HgCd$_{3}$S$_{2}$Se$_{2}$ (space group Pmm2, no. 25) | mBJ | hole mass (harmonic mean over directions) 0.421 m_e
mercury telluride (space group F$\bar{4}$3m, no. 216), +2% strain applied along the [111] axis | PBEsol+D3 | energy relative to the unstrained cell 2.126 meV/atom | uniaxial stress, positive in tension 1.063 GPa
RbCaSbI6 (space group P312), +1.5% biaxial strain in the (0001) plane | r2SCAN (remark: without LO-TO splitting) | highest zone-center phonon 179 cm⁻¹
Mg$_{3}$CuAl$_{3}$Ge$_{2}$ (space group P$\bar{6}$2m, no. 189) | optB88-vdW | density of states within about 0.2 eV of the Fermi level 0.296 states/eV per atom
Ba$_{2}$Ag$_{2}$Bi$_{2}$SeS$_{5}$ (space group Pm, no. 6) | PBEsol | formation energy -0.93 eV per atom
scandium arsenate (space group I4$_{1}$/a, no. 88) | PBEsol | volume 10.2 Å³ per atom
LaIrPt (space group P$\bar{6}$m2, no. 187) | r2SCAN | density 12.92 g/cm³ | mean distance to the nearest neighbour 2.764 Å | lattice constant a 4.369 Å | lattice constant c 4.092 Å | mean distance from the Pt site to its 3 nearest neighbours 2.523 Å
Sr$_{2}$Cu$_{2}$ZrSe$_{5}$ (space group C2/m, no. 12) | PBEsol | volume 22.4 Å³ per atom
Hf$_{2}$ZnN (space group P6$_{3}$/mmc, no. 194), at a pressure of 6 GPa | HSE06 | lowest optical phonon at the zone centre (negative if imaginary) 50.37 cm⁻¹
Hf2ZrS6 (space group Cm), +1% uniaxial strain along [100] | PBEsol (remark: without LO-TO splitting) | highest zone-center phonon 399 cm⁻¹
ScAlB$_{2}$N$_{4}$ (space group Pm, no. 6) | HSE06 | calculated band gap 3.58 eV
Ca2CuZn3 (space group R-3m) | r2SCAN+SOC | density of states within about 0.2 eV of the Fermi level 0.500 states/eV per atom
Ba$_{2}$LiAuAs$_{2}$ (space group P$\bar{6}$m2, no. 187), (10$\bar{1}$0) in-plane biaxial strain of +1% | r2SCAN | volume 27.8 Å³ per atom
In$_{3}$Al$_{2}$AsSb$_{4}$ (space group R3m, no. 160), (10$\bar{1}$0) in-plane biaxial strain of -1% | SevenNet-0 (machine-learned potential) (remark: without LO-TO splitting) | highest zone-center phonon 302 cm⁻¹
Li$_{2}$Ta$_{2}$SeS$_{3}$ (space group P3m1, no. 156), -0.75% strain applied along the [1$\bar{1}$00] axis | r2SCAN | lattice constant a 3.366 Å | lattice constant c 13.13 Å | density 7.071 g/cm³ | mean distance to the nearest neighbour 2.514 Å | shortest distance from Se to its first shell of neighbours 2.586 Å | longest distance from Se to its first shell of neighbours 2.658 Å
ScNi2P2 (space group P-3m1) | HSE06 (remark: doubtful: it includes the strain energy of another functional's geometry) | formation energy -0.93 eV per atom
Y$_{2}$SiS (space group R$\bar{3}$m, no. 166) | HSE06 | elastic constant C13 48.27 GPa | elastic constant C33 130.4 GPa | elastic constant C44 64.62 GPa | Poisson's ratio (Hill average) 0.238 | longitudinal speed of sound in a polycrystal 5.633 km/s | transverse speed of sound in a polycrystal 3.303 km/s
HBiS$_{2}$ (space group C2/m, no. 12) | r2SCAN+D3(BJ) | volume 23.5 Å³ per atom
Sr2Ge (space group Fm-3m) | PBEsol | shear modulus (Hill average) 17.59 GPa | Young's modulus (Hill average) 44.04 GPa | elastic constant C11 65.17 GPa | elastic constant C12 11.82 GPa | elastic constant C44 13.23 GPa | highest zone-centre vibration of the computed cell 149.0 cm⁻¹
Y$_{2}$Ir$_{2}$Li (space group Immm, no. 71) | PBEsol | longitudinal speed of sound in a polycrystal 3.893 km/s | transverse speed of sound in a polycrystal 1.964 km/s | elastic Debye temperature 244.4 K
Ga$_{3}$AlAs$_{3}$Sb (space group R3m, no. 160), applied [0001]–[1$\bar{1}$00] shear of +1.2% | GAM | energy relative to the unstrained cell 0.381 meV/atom | shear stress 0.388 GPa
TiMo$_{2}$TaSi$_{4}$ (space group Pmm2, no. 25), +3% strain applied along the [010] axis | HISS | density of states within about 0.2 eV of the Fermi level 0.287 states/eV per atom | energy relative to the unstrained cell 11.98 meV/atom | uniaxial stress, positive in tension 9.319 GPa
L12 HfPt$_{3}$ (space group Pm$\bar{3}$m, no. 221) | SG4 | volume 15.7 Å³ per atom; vs experiment: HfPt3 (P63/mmc): volume 15.83 Å³/atom (diffraction)
strontium nitride fluoride (space group Fd$\bar{3}$m, no. 227) | HSE06 | shear modulus (Hill average) 37.31 GPa | Young's modulus (Hill average) 92.75 GPa | elastic constant C11 101.0 GPa | elastic constant C12 39.70 GPa | elastic constant C44 42.57 GPa | Poisson's ratio (Hill average) 0.243
SrLiSi (space group P6$_{3}$/mmc, no. 194) | HISS | bulk modulus 35 GPa
ordered Ge$_{0.4}$Si$_{0.6}$ (space group R3m, no. 160) | AM05 | calculated band gap 0.49 eV
Ta$_{3}$In (space group P4/mmm, no. 123) | SCAN+rVV10 | formation energy -0.01 eV per atom
MoSi2-type Ti$_{2}$Zn | RPA@r2SCAN | formation energy -0.17 eV per atom
ordered HgS$_{0.5}$Se$_{0.5}$ (space group P$\bar{4}$m2, no. 115) | LDA (remark: doubtful: it includes the strain energy of another functional's geometry) | formation energy -0.24 eV per atom
ZrFe$_{4}$Au (space group F$\bar{4}$3m, no. 216) | HSE06 | calculated band gap 0.00 eV
Mg$_{5}$Ga (space group R32, no. 155) | MS0 | density of states within about 0.2 eV of the Fermi level 0.388 states/eV per atom
CaScSb (space group P4/nmm, no. 129) | HSE12s | calculated band gap 0.00 eV